Computed values

rock-salt ZnSe / PET-OMAD-S (machine-learned potential) / average volume per atom: 18.3 Å³/atom; vs observed: ZnSe (F-43m): volume 22.55 Å³/atom (diffraction)
GaAl3N4 (space group R-3m), +0.75% uniaxial strain along [1-100] / PBEsol / average volume per atom: 8.6 Å³/atom